Simulation summary

We ran r²SCAN+rVV10 on orthorhombic Na2MoO4 (sodium molybdate) [#62] and found that its mean atomic volume is 14.9 Å³/atom. In the lab, Na2MoO4 (Fd-3m) shows a volume of 13.50 Å³/atom (298 K, diffraction).
We ran r²SCAN+rVV10 on HfVTe4 [P2/m] and found that its mean atomic volume is 28.1 Å³/atom.
When orthorhombic W-Ni-Be compound WNiBe [#74] is calculated with r2SCAN, the mean atomic volume is 11.1 Å³/atom.
When rhombohedral MgSc8In22TcS48 [#146] is calculated with r2SCAN, the mean atomic volume is 21.8 Å³/atom.